DFT results

| compound | symmetry | system | functional | remark | result | observed |
|---|---|---|---|---|---|---|
| Mg2Sc2S3Te2 | P-3m1 | - | rev-vdW-DF2 | - | V/N 25.8 A^3/atom | - |
| ordered PbS0.125Se0.875 | P-6m2 | - | PBEsol | - | E_form -0.41 eV/atom | - |
| Ta8Co3NiAl12 | R-3m | at 7.5 GPa | TASK | - | density of states within about 0.4 eV of the Fermi energy 0.643 states/eV per atom | - |
| RhCoRu2Ni2 | Cm | under 4 GPa | LDA | - | net spin moment 0.24 Bohr magnetons per atom | - |
| Mg2ScWO6 | C2/m | - | PBEsol | - | V/N 11.0 A^3/atom | - |
| Pt2ZrS3Te3 | P3m1 | - | r2SCAN+rVV10 | - | calculated band gap 0.00 eV | - |
| MeCN | P21/c | under 1.5 GPa | r2SCAN+D3(BJ) | - | V/N 8.8 A^3/atom | C2H3N (P21/c) at ambient pressure: volume 9.72 Å³/atom (293 K, diffraction) |
| YRh2Zn3 | P6/mmm | - | PBEsol | - | E_form -0.53 eV/atom | - |
| ordered Sr0.5Ca0.5YO4 | Cm | - | MACE-MPA-0 (machine-learned potential) | - | V/N 14.8 A^3/atom | - |
| ZrMo2S8 | P-3m1 | - | GLLB-SC | - | calculated band gap 1.12 eV | - |
| Zr3VCN3 | P4/mmm | - | MACE-MPA-0 (machine-learned potential) | not the ground state | C44 123.5 GPa; ν (Hill average) 0.252; aggregate compressional wave velocity VP 8.039 km/s; polycrystalline shear wave velocity 4.628 km/s; Debye temperature (elastic) 675.0 K | - |
| SrGa2P2 | P63/mmc | - | r²SCAN | - | incompressibility 68 GPa | - |
| potassium cyanide | Cc | under 1 GPa | HSE06+BSE | - | ground-state direct-exciton binding energy 2.807 eV; EX (lowest bright state) 4.087 eV; optical reflectance for 589 nm light 5.275 %; n at 589 nm 1.596 | KCN (cubic, Fm-3m) at ambient pressure: refractive index 1.41 (at 589 nm) |
| alpha-tin monoselenide | - | under +3.6% shear between [100] and [010] | HSE06 | - | strong-absorption edge at α = 10 × 10⁴ cm⁻¹ 1.767 eV; optical reflectance for 589 nm light 46.25 %; n at 589 nm 4.975; extinction coefficient at 589 nm 1.152; n at 193 nm 1.226; extinction coefficient at 193 nm 2.467 | unstrained SnSe (Pnma): refractive index 3.8 (at 589 nm) |
| delafossite copper gallium oxide | - | ε_[11-20] = +0.75%, uniaxial | r²SCAN | - | strain-induced change in total energy 0.370 meV/atom; uniaxial stress (+ tensile, − compressive) 1.612 GPa | - |
| Sr3Ga2Se6 | I4/mmm | - | TM | - | V/N 27.0 A^3/atom | - |